| crystal | space group | system | measured | functional | remark | result |
|---|---|---|---|---|---|---|
| CdI2 | P-3m1 | sheet, 4 layers | - | HSE06+D3 | - | EA 3.68 eV |
| Mg7AlPt4 | C2/m | close pair | - | CHGNet 0.3.0 (machine-learned potential) | - | binding energy E_b of the defect pair (negative for attraction) -0.009 eV |
| hexagonal Pt3Hf5 | P6_3/mcm | neutral native hafnium interstitial (Hf_i), Hf-rich limit, 32-atom supercell | - | r²SCAN | - | formation energy E_f 3.33 eV |
| tetragonal Au4ZrSc5(110) slab | P4/mmm | 9.3 Å slab | - | r2SCAN+D3(BJ) | - | D(E) averaged from about 0.2 eV below to about 0.2 eV above E_F 0.898 states/eV per atom |
| cubic NbO | Pm-3m | carbon atom occupying an oxygen lattice site (CO), 1 of 12 replaced | - | r²SCAN | - | energy of substitution 4.20 eV |
| KGeH3 | P21/m | Sn substituting for Ge, 1 in 6 | - | HSE | - | energy of substitution 0.36 eV |
| PdCo | - | (0001) thin film, film thickness ~8 Å, {111}-oriented with respect to the parent cubic axes, Ag in place of the outermost Pd | - | LDA | - | magnetization M 0.81 μB/atom |
| tetragonal Rh4Sc5La(110) slab | P4/mmm | 9.1 Å slab | - | r2SCAN+SOC | - | E_vac − E_F 3.65 eV |
| B1 PbTe | - | - | shear modulus = 23.1 GPa, Young's modulus = 56.9 GPa, C11 = 107.95 GPa (single crystal, 303.2 K), C12 = 7.64 GPa (single crystal, 303.2 K), C44 = 13.43 GPa (rock salt, 300 K), Poisson's ratio = 0.26 | PET-OMat-S (machine-learned potential) | - | shear modulus (VRH average) 17.68 GPa; Young's modulus (Voigt–Reuss–Hill average) 45.80 GPa; c11 90.25 GPa; c12 10.86 GPa; c44 9.57 GPa; ν (Hill average) 0.295 |
| NbMo3 | P4/mmm | neutral Mo vacancy (next to 8 Mo), 32-atom cell, Nb-rich | - | MS-B86bl | doubtful: it includes the strain energy of another functional's geometry | formation energy E_f 4.31 eV |
| Mn3Co2 | C2/c | (001) surface, 11.7 Å film | - | GGA-PBEsol | doubtful | specific surface energy 3.79 J/m² |
| Ti4Pt3NiGe4 | P-4m2 | - | - | r²SCAN | - | calculated widest gap in the density of states around E_F 0.783 eV; calculated energy separation between the highest filled and lowest empty states 0.783 eV |
| W2Ru2CoPdSi6 | Fmm2 | - | - | GGA-PBEsol | - | E_f -0.23 eV per atom |
| Mg4PtPdGe2 | P-6m2 | - | - | HSE | - | calculated E_g 0.00 eV |
| monoclinic RuOsP4 | P2/m | - | - | HSE | - | average electron effective mass 0.65 m₀ |
| In2Ga3Al3As8 | R3m | - | - | r2SCAN-L | - | calculated widest gap in the density of states around E_F 0.500 eV; calculated energy separation between the highest filled and lowest empty states 0.500 eV |
| monoclinic LaAsP | P2_1/c | - | - | PET-OMAD-S (machine-learned potential) | - | volume per atom 23.2 A^3/atom |
| monoclinic La6NSe3S2 | C2/m | neutral native sulfur interstitial (S_i), 36-atom cell, μ_i = μ_i(pure element) | - | SCAN+rVV10 | doubtful: it includes the strain energy of another functional's geometry | formation energy E_f -2.91 eV |
| orthorhombic CrYbO3 | Pnma | neutral interstitial lithium atom (Li_i), 40 atoms/cell | - | TASK | 4f levels left out; 4f moments left out | total spin magnetic moment of the cell 25 μ_B; largest local spin magnetic moment μ_spin 3.118 μ_B |
| La2BiO2 | I4/mmm | Ca substituting for La, 1 in 10 | - | r2SCAN+SOC | doubtful: it includes the strain energy of another functional's geometry | energy of substitution 1.36 eV |
| RhCo3N | Pm-3m | C substituting for N, 1 in 8 | - | GGA-PBEsol | doubtful | total spin magnetic moment of the cell 45.74 μ_B |
| tetragonal Ca5Ba4 | I4/mmm | - | - | GGA-PBEsol | - | D(E) averaged from about 0.4 eV below to about 0.4 eV above E_F 1.522 states/eV per atom |
| orthorhombic ZnCu4Sr2Si3 | C222 | germanium atom occupying a silicon lattice site (GeSi) (4-fold site), 1 of 9 replaced | - | r2SCAN+SOC | - | D(E) averaged from about 0.4 eV below to about 0.4 eV above E_F 0.381 states/eV per atom |
| monoclinic Al3Ag3Co2 | Cm | - | - | PET-OMat-S (machine-learned potential) | - | bulk modulus 118 GPa |
| Cs2TlCl5 | I4mm | (100) surface, 15.4 Å film | - | LDA | - | EA 4.74 eV |
| monoclinic Rh4Ru | C2/m | neutral rhodium vacancy defect (VRh), Rh-rich limit, 30-atom supercell | - | GGA-PBEsol | - | formation energy E_f 2.23 eV |
| monoclinic La2SiO5 | P2_1/c | barium atom occupying a lanthanum lattice site (BaLa) (7-fold site), 1 of 8 replaced | - | r2SCAN+D3(BJ)-ATM | - | total spin magnetic moment of the cell 1 μ_B; largest local spin magnetic moment μ_spin 0.690 μ_B |
| triclinic Sn4Si4C5Ge3 | P1 | iron atom occupying a silicon lattice site (FeSi) (site 2 of 4), 1 of 8 replaced | - | r²SCAN | - | D(E) averaged from about 0.4 eV below to about 0.4 eV above E_F 0.121 states/eV per atom; spin polarization near the Fermi level 6.74 %; largest local spin magnetic moment μ_spin 2.247 μ_B |
| trigonal Y2Cu2GeSn(11-20) slab | P3m1 | 6.5 Å slab | - | HSE | doubtful: it includes the strain energy of another functional's geometry | specific surface energy 1.43 J/m² |
| tetragonal IrLaMgGe2(100) slab | I-4m2 | 6.2 Å slab | - | r²SCAN | - | average nearest-neighbor distance ⟨d_NN⟩ 2.643 angstrom; film thickness t from the outermost nuclear positions 4.881 angstrom; shortest interatomic distance 2.460 angstrom |
| tetragonal Zn5Ag2Rh | I4/mmm | - | - | r²SCAN | - | lattice parameter a 3.933 angstrom; lattice parameter c 15.01 angstrom; density 9.237 g/cc; average nearest-neighbor distance ⟨d_NN⟩ 2.664 angstrom; shortest interatomic distance 2.644 angstrom |
| hexagonal Al3IrRu2Sc3 | P-62m | neutral ruthenium vacancy defect (VRu), 27-atom cell, μ_i = μ_i(pure element) | - | rSCAN | doubtful: it includes the strain energy of another functional's geometry | formation energy E_f 1.16 eV |